DFT results

With revPBE, we obtain for B1 LiCl an isotropic shear modulus of 16.9 GPa, an isotropic Young's modulus of 42.2 GPa, an isotropic Poisson's ratio of 0.244, an elastic constant C11 of 41.5 GPa, an elastic constant C12 of 20.4 GPa and an elastic constant C13 of 20.4 GPa. In the lab, LiCl (Fm-3m) shows a shear modulus of 20.04 GPa (rock salt, 300 K, Hill average of single-crystal constants, ultrasonic pulse), a Young's modulus of 47.97 GPa (NaCl structure, polycrystal, 298 K, Voigt-Reuss-Hill average of single-crystal constants, from single-crystal elastic constants), a Poisson's ratio of 0.217 (rock salt, 300 K, Hill average of measured single-crystal constants, ultrasonic pulse), a C11 of 49.43 GPa (NaCl structure, single crystal, 298 K, adiabatic, ultrasonic) and a C12 of 22.8 GPa (single crystal, 300 K).
Calculations on orthorhombic Cd3Cs2Te4 [No. 72] with r2SCAN+rVV10 yield a lattice constant a of 6.716 Å, a lattice constant b of 13.124 Å and a lattice constant c of 15.493 Å. As measured, it has a = 6.667, b = 13.01, c = 15.39 Å (diffraction, on the paper's own axes).
Calculations on RTP (RbTiO5P) with BLYP yield a lattice constant a of 13.263 Å, a lattice constant b of 6.653 Å and a lattice constant c of 10.756 Å. When it is measured, a = 12.995, b = 6.518, c = 10.582 Å (diffraction, on the paper's own axes).
With r2SCAN+D3, we obtain for wurtzite GaN [P63mc] a volume of 11.3 Å³/atom. In experiments on it, the volume is 11.52 Å³/atom (diffraction).
With rev-vdW-DF2, Reuss's bound, as under hydrostatic pressure, we obtain for KCN [Pmmn] a bulk modulus of 17 GPa. In the lab, KCN (cubic, Fm-3m) shows a bulk modulus of 14.3 GPa (single crystal, 298 K, derived from single-crystal elastic constants).
With revPBE, we obtain for orthorhombic ZnHo2BaO5 [No. 62] an electronic permittivity of 4.50.
Calculations on scheelite-type MoCaO4 [No. 88] with BLYP yield a highest phonon at Γ with LO-TO splitting of 867 cm⁻¹.
Calculations on θ-Al2Cu [No. 140] with vdW-DF-cx yield an elastic constant C33 of 198 GPa, an elastic constant C44 of 25.8 GPa and an elastic constant C66 of 49.7 GPa.
With AM05, we obtain for stannite SnCdCu2Se4 [No. 121] a lattice constant a of 5.819 Å and a lattice constant c of 11.446 Å. Experimentally, SnCdCu2Se4 (I-42m) has a = 5.826 Å (tetragonal).
With r2SCAN+rVV10, we obtain for cubic SnCsCl3 [No. 221] a volume of 33.6 Å³/atom. In the lab, it shows a volume of 33.35 Å³/atom (diffraction).
With rev-vdW-DF2, we obtain for rock-salt AgCl [Fm-3m] a lattice constant a of 5.532 Å. When it is measured, a = 5.55 Å (298 K).
Calculations on tetragonal Cu3Ba2O4Cl2 [No. 139] with SCAN yield a magnetic moment of 0.09 μB/atom.
Calculations on fluorite CdF2 [Fm-3m] with r2SCAN+D3 yield a longitudinal speed of sound of 5.03 km/s, a transverse speed of sound of 2.34 km/s and a Debye temperature of 330 K. When it is measured, the longitudinal speed of sound is 4.838 km/s (fluorite, 295 K, Hill average of single-crystal constants, ultrasonic pulse), the transverse speed of sound is 2.26 km/s (fluorite, 295 K, Hill average of single-crystal constants, ultrasonic pulse) and the Debye temperature is 317 K (CaF2 type, 298 K, diffraction, X-ray Debye-Waller factors).
With B3LYP, we obtain for orthorhombic ZnY2BaO5 [No. 62] a theoretical band gap of 5.15 eV.
With RPBE, we obtain for NaCl-type SmTe (explicit 4f valence electrons) a lattice constant a of 6.615 Å. In the lab, it shows a = 6.594 Å (cubic).
Calculations on C15 Al2La with vdW-DF3-opt2 yield an isotropic shear modulus of 46.2 GPa, an isotropic Young's modulus of 114 GPa, an isotropic Poisson's ratio of 0.230, an elastic constant C11 of 143 GPa, an elastic constant C12 of 33.5 GPa and an elastic constant C13 of 33.5 GPa. Experimentally, it has a C11 of 144 GPa.